formula & space group & system & observed & method & remark & result \\
\hline
BaGe$_4$Rh$_4$Sr & C2/m & neutral $\mathrm{V_{Ge}}$ (site 1 of 2), 30-atom simulation cell, with respect to the elemental phases & - & DFT (PBEsol) & - & defect formation energy 2.95 eV \\
wurtzite ZnO & P63mc & neutral Li interstitial, 36-atom cell, Zn-rich & - & revPBE & doubtful: it includes the strain energy of another functional's geometry & defect formation energy 0.15 eV \\
orthorhombic CaMnO$_3$ & - & $\mathrm{N_{O}}$ (5-fold site), x_N = 4.17% & undoped CaMnO3 (Pnma): band gap 1.55 eV (onset of optical conductivity) & optB88-vdW & not the ground state & calculated widest gap near the Fermi level 0.285 eV; calculated gap between filled and empty levels 0.081 eV \\
GaInSb$_2$ & C222 & - & - & DFT (PBE) & - & energy of formation 0.03 eV/atom \\